First-principles data

r2SCAN gives a substitutional Al impurity at the Hg site in β-mercury tetraborate (1 out of 4) an a of 10.85 Å, a b of 4.413 Å, a c of 4.213 Å and a relative change in volume per atom of 2.592 %. EAM (force field) gives CoPtCu3 in Cm a volume of 12 Å³/atom. r2SCAN+rVV10 predicts that the (110) surface of TiPd in P4/mmm (9.9 Å film) has a N(E) within ~0.2 eV of EF of 1.462 states/eV per atom. Measurements on MgSiO3 (Pbca) find a volume of 10.41 Å³/atom (diffraction). HSE06 gives MgSiO3 post-perovskite in Cmcm a volume of 8 Å³/atom. r2SCAN gives Rh2PdAl3 in P4/mmm an a of 2.944 Å and a c of 9.393 Å. rMS-RPBEl gives the (010) surface of Ba2SrWO6 in C2/m (9.0 Å film) a theoretical bandgap of 2.8 eV. vdW-DF2 gives a substitutional Ga impurity at the Zn site in CsRb3Zn2Sn2 in Pm (1 out of 8) (remark: doubtful: the moment doesn't fit the electron count, so bands are partly filled on this k-mesh) a net magnetic moment of the simulation cell (spin only) of 0.739 μB and a largest on-site spin moment of 0.074 μB. PBEsol predicts that a (101) film of TaCu5 (about 10 Å thick ({301} on the underlying tetragonal axes), with Rh for the outermost Cu) has a N(E) within ~0.2 eV of EF of 0.719 states/eV per atom. PET-OMat-S (machine-learned potential) gives Mg3RuPd2Ge3 in P-62m an isotropic shear modulus μ (Hill approximation) of 39.33 GPa, an E_VRH of 104.3 GPa, a C11 of 166.7 GPa, a C12 of 93.22 GPa, a C13 of 67.44 GPa and a C33 of 126.7 GPa. r2SCAN+rVV10 predicts that a substitutional Hg impurity at the Al site (site 8 of 15) in Co4Al13 in Pnnm (1 out of 78) has a N(E) within ~0.4 eV of EF of 0.290 states/eV per atom. MACE-MPA-0 (machine-learned potential) predicts that Hf2C in R-3m has a volume of 16 Å³/atom. PET-MAD-S 1.6 (machine-learned potential) predicts that SrCu3Si2(10-10) surface in P6_3/mmc (slab thickness = 7.0 Å) has a surface energy γ of 1.4 J/m².